Calculations on Na3AgH4O4 (Cm) with PBE+D3(BJ) (remark: doubtful: it includes the strain energy of another functional's geometry) yield a ΔE_f of -1.1 eV atom⁻¹.

Calculations on HfTi4N5 (Immm) (under 4 GPa) with PBE yield a cell volume per atom of 10 Å³/atom.

Experimentally, CrN (Fm-3m) has an ordered moment of 2.4 μB (for Cr, in the orthorhombic phase below the Néel point, by neutron diffraction). Calculations on rock-salt chromium(III) nitride (Fm-3m) with WC (remark: not the ground state) yield a density of states within about 0.2 eV of the Fermi energy of 1.215 states/eV per atom, an average v_F of 2.384 10⁵ m/s, a spin polarisation in the vicinity of the Fermi level of 60.37 % and a max. atomic spin moment m_s of 1.874 Bohr magnetons.

With PET-OMAD-S (machine-learned potential), we obtain for Ga4C (P-43m) (under 8 GPa) a cell volume per atom of 14 Å³/atom.

In experiments on NaNO2 (Imm2), the highest zone-centre phonon is 1327 cm⁻¹ (powder, Raman). With PBEsol, we obtain for NaNO2 (sodium nitrite) (Imm2) (remark: without LO-TO splitting) a highest-frequency Γ mode without LO–TO splitting of 1343 cm^-1.

With GFN1-xTB (tight binding), we obtain for NbSi5C6 (P3m1) a K_0 of 182 GPa.

With Tersoff (force field), we obtain for SiGe (P3m1) a cell volume per atom of 21 Å³/atom.

Calculations on BaSrZrPbO6 (Pmmm) with PBE (remark: doubtful: it includes the strain energy of another functional's geometry) yield a ΔE_f of -2.4 eV atom⁻¹.

Calculations on a two-dimensional crystal of SnPtS4 (+0.5% in-plane biaxial strain) with HSE06 yield a calculated E_g (direct) of 2.641 eV.

With vdW-DF2, we obtain for BaSrSb4O12 (P2/m) (under uniaxial strain of +2.25% in the [100] direction, other dimensions fixed) a m_e* of 0.39 m_0.

With LDA, we obtain for 1T-SnSe2 (P-3m1) a Voigt–Reuss–Hill shear modulus of 21.16 GPa, a Young's modulus E in the Hill approximation of 54.70 GPa, an elastic stiffness constant C11 of 108.4 GPa, an elastic stiffness constant C12 of 34.06 GPa, an elastic stiffness constant C13 of 29.74 GPa and an elastic stiffness constant C33 of 40.88 GPa.

Calculations on Cs3Ag3Bi2 (P-6m2) with PBE yield a cell volume per atom of 44 Å³/atom.

As measured, unstrained AgBr (Fm-3m) has an electron mass of 0.289 m_e (polaron mass, low temperature, cyclotron resonance). With WC, we obtain for rock-salt silver monobromide (Fm-3m) ((111) biaxial strain, ε = +0.5%) a m_e* of 0.18 m_0.

With B3LYP, we obtain for NiGa2S4 (nickel thiogallate) (C2/m) a net spin moment of 0.0 μ_B/atom.

Calculations on MgCdTe2 (I-42d) with PBEsol (remark: without LO-TO splitting) yield a highest-frequency Γ mode without LO–TO splitting of 255 cm^-1.

Calculations on Al2SbAs (P-4m2) with r2SCAN yield an elastic stiffness constant C13 of 46.91 GPa, an elastic stiffness constant C33 of 99.59 GPa, an elastic stiffness constant C44 of 47.97 GPa, a Poisson's ratio (Hill) of 0.255, a theoretical Vickers hardness (H_v, empirical model) of 5.717 GPa and a longitudinal wave speed c_L in a polycrystal of 5.367 km/s.

Calculations on InAl2P3 (P3m1) ([0001], [1-100] shear strain component = +3.6%) with PBE yield a m_e* of 0.37 m_0.

With LDA, we obtain for FeS (P4/nmm) a frequency of the lowest Γ-point optical mode (negative values denote imaginary frequencies) of 258.0 cm^-1.

With PBEsol, we obtain for AgCo2Ni (Pmm2) (constrained to the RhCo2Ni lattice) a net spin moment of 1.0 μ_B/atom.

Calculations on KInSn (F-43m) with PET-MAD-S 1.6 (machine-learned potential) yield a frequency of the lowest Γ-point optical mode (negative values denote imaginary frequencies) of 118.2 cm^-1.

With PBE, we obtain for Pb2InNbO6 (Amm2) (+1% biaxial strain in the (100) plane) an a-axis length of 8.092 Å, a b lattice parameter of 6.080 Å, a c of 6.226 Å, a ρ_calc of 7.786 g cm⁻³, an average nearest-neighbor distance of 2.051 Å and a shortest bond length from O to its first coordination sphere of 1.845 Å.

Calculations on Cr2CO (R-3m) with PET-OMat-S (machine-learned potential) (remark: not the ground state; without LO-TO splitting) yield a highest-frequency Γ mode without LO–TO splitting of 539 cm^-1.

With SevenNet-l3i5 (machine-learned potential), we obtain for KLaTa2O6 (P4/mmm) an elastic stiffness constant C44 of 41.26 GPa.

With PET-MAD-S 1.6+D3(BJ) (machine-learned potential), we obtain for chalcopyrite AgGaSe2 (I-42d) (+1.5% biaxial strain in the (001) plane) a strain energy per atom of 1.656 meV/atom and a half-trace of the in-plane stress tensor (compression negative) of 0.723 GPa.

Calculations on Ga8SnGeO16 (P-1) ((010) biaxial strain, ε = -3%) with r2SCAN yield a strain energy per atom of 20.34 meV/atom and a half-trace of the in-plane stress tensor (compression negative) of -9.589 GPa.

Calculations on In4TeSe2S (P3m1) with MACE-MPA-0+D3(BJ) (machine-learned potential) yield a K_0 of 26 GPa.

Experiment gives unstrained FePd3 (Cu3Au type, Pm-3m) an ordered moment of 2.73 μB (for Fe, 300 K, neutron diffraction and magnetization). With r2SCAN, we obtain for FePd3 (P4/mmm) (constrained to the FeCo3 lattice) a density of states within about 0.2 eV of the Fermi energy of 0.497 states/eV per atom, an average v_F of 6.635 10⁵ m/s, a spin polarisation in the vicinity of the Fermi level of -28.16 % and a max. atomic spin moment m_s of 2.952 Bohr magnetons.

With PBEsol, we obtain for Pb5STe4 (I4/mmm) (under 3 GPa) (remark: doubtful: the gap is so narrow that the bands may be crossed or inverted) a calculated VBM–CBM gap of 0.1 eV.

Calculations on MgZnGe2O4 (Pm) (ordered Pm structure with 58% unlike-atom pairs) with r2SCAN yield a calculated VBM–CBM gap of 1.4 eV.

With LDA, we obtain for LaScO3 (C2/m) (remark: doubtful) a m_e* of 2.42 m_0.

Calculations on ScInAl2O6 (P-3m1) with r2SCAN yield a calculated E_g (direct) of 3.800 eV.

With PBE, we obtain for GeC (Pm) (+0.5% uniaxial strain along [100]) a cell volume per atom of 13 Å³/atom.